Simulation summary

zinc-blende gallium(III) phosphide(110) surface in F4̄3m (11.7 Å slab) was studied in WC, where its conduction band minimum below the vacuum level equals 4.1 eV. As measured, it has an electron affinity of 3.74 eV ((110) face, photoemission ionisation energy less the band gap).

Within SevenNet-0 (machine-learned potential), Sc3Ga2N5 in C2/m is found to have a ΔEf of -1.2 eV/atom.

ordered Hg₀.₂Zn₀.₈Se₀.₈Te₀.₂ in Imm2 was studied in r²SCAN+D4 (remark: doubtful: it includes the strain energy of another functional's geometry), where its ΔEf equals -0.6 eV/atom.

Within PET-MAD-S 1.6 (machine-learned potential), WMo in Cmmm is found to have a volume of 16 Å^3/atom.

Within PBE+D3(BJ), a neutral Mo vacancy defect (site 2 of 4) in ordered MoS₁.₇₅Se₀.₂₅ in Pm (24-site supercell) is found to have a mean outward NN displacement Δr around the defect of -0.026 Å and a largest displacement magnitude among host-lattice atoms of 0.496 Å.

ScHO2 in Cmc21 was studied in GLLB-SC (remark: doubtful), where its directionally averaged hole effective mass (harmonic mean) equals 1.333 m0.

Within DFT (r2SCAN), Bi replacing Te in Rb₂NiTe₂ in C2/m (1/14 substitution) is found to have a M_tot per cell of 1 μB and a max. atomic spin moment ms of 0.368 μB.

RhCo(001) surface in C2/m (15.8 Å slab) was studied in SevenNet-0 (machine-learned potential), where its E_surf equals 1.8 J m-2.

TaSn₃Se₈ in C2/m was studied in r²SCAN+D3(BJ), where its ΔEf equals -0.5 eV/atom.

Within MACE-MPA-0 (machine-learned potential), a neutral Ag vacancy defect in AgAl in Pmmn (32-atom supercell at -1.2% equibiaxial strain parallel to (010), Ag-rich growth conditions) is found to have an E_f of 0.7 eV.

A sheet of MgSbSe3 in R-3 (1 layer) was studied in hybrid DFT (HSE06), where its theoretical bandgap energy equals 1.9 eV.

Within DFT (LDA), the (010) surface of marcasite FeTe2 in Pnnm (15.2 Å film) (remark: doubtful) is found to have a mean distance to the closest neighbouring atom of 2.462 Å, a distance between the top and bottom atomic planes of the slab of 14.19 Å and a minimum nearest-neighbour distance of 2.373 Å.

Within PBE+D3(BJ), a sheet of VS2 in P63/mmc (4 layers) is found to have an average DOS within approximately ±0.2 eV of the Fermi level of 0.429 states/eV per atom, a spin polarization near the Fermi level of -26.12 % and a max. atomic spin moment ms of 0.784 μB.

Within hybrid DFT (HSE06), a sheet of BN in P-6m2 (1 layer) is found to have a theoretical bandgap energy of 5.6 eV. When BN (P-6m2) is measured, the optical gap is 5.83 eV (film, 1 layer, UV-vis absorption).

Within DFT (LDA), t-zirconium oxide(100) surface (3.6 Å slab) is found to have an ionisation energy of 6.5 eV.

Within SevenNet-l3i5 (machine-learned potential), Al₆AsP₂Sb₃ in Cm is found to have a ΔEf of -0.3 eV/atom.

C replacing N (site 1 of 8) in ordered Si₀.₅Ge₂.₅N₄ in Pm (1/16 substitution) was studied in DFT-PBEsol, where its substitution energy E_sub equals 3.1 eV.

Within r²SCAN+D3(BJ), ordered AlAs₀.₇₅P₀.₂₅ in P4̄3m is found to have an electron effective mass m* of 0.30 m0.

CdSnI₄ in C2/m was studied in rev-vdW-DF2, where its mean nearest-neighbour (NN) distance of iodine for a coordination number of 3 equals 3.109 Å.

Within DFT-PBE, the (11-20) surface of NiHg2CdPb2 in R-3m (9.3 Å film) (remark: doubtful: it includes the strain energy of another functional's geometry) is found to have an E_surf of 0.6 J m-2.

The (001) surface of B20 RuGe in P213 (7.3 Å film) was studied in rev-vdW-DF2, where its E_surf equals 1.9 J m-2.

A neutral W vacancy defect in ordered Mo₀.₅W₀.₅S₀.₅Se₁.₅ in P3m1 (relative to the pure elements, supercell of 24 atoms) was studied in PBE+D3(BJ), where its E_f equals 4.8 eV.

The (010) surface of In4AlGaAs6 in Cm (18.9 Å film) was studied in PBE+D3(BJ), where its conduction band minimum below the vacuum level equals 4.3 eV.

ordered In₀.₈Al₀.₂P₀.₈As₀.₂(112̄0) surface in R3m (6.2 Å slab) was studied in MS2, where its conduction band minimum below the vacuum level equals 4.7 eV.

Within DFT (r2SCAN), PdTeSe in P3m1 is found to have an average DOS within approximately ±0.2 eV of the Fermi level of 0.405 states/eV per atom and a mean magnitude of the group velocity on the Fermi surface of 5.989 10⁵ m/s.

A neutral Rh vacancy defect in YRh₂ in Fd3̄m (Rh-rich environment, 24 atoms per supercell) was studied in DFT-PBEsol, where its E_f equals 2.5 eV.

Within PET-OMAD-S (machine-learned potential), a neutral Pt vacancy defect in PtTe in R3̄m (28-atom supercell at -1% equibiaxial strain parallel to (0001), Te-rich growth conditions) is found to have an E_f of 1.0 eV.

TlBS₃ in P2₁/c was studied in HSE06@PBE, where its theoretical bandgap energy equals 2.5 eV.

TiW₄(010) surface in Fmmm (4.5 Å slab) was studied in DFT-PBEsol, where its WF equals 4.7 eV.

CaHfNi₂C₂ in P4̄m2 was studied in DFT (r2SCAN), where its average DOS within approximately ±0.4 eV of the Fermi level equals 0.452 states/eV per atom.

An isolated sheet of TaWS₂Se₂ in Pm (layer count 2) was studied in DFT-PBEsol, where its average DOS within approximately ±0.2 eV of the Fermi level equals 0.492 states/eV per atom.

Within GLLB-SC, Li₃Al₂GaO₆(010) surface in C2/m (4.3 Å slab) is found to have a theoretical lowest direct bandgap of 5.834 eV.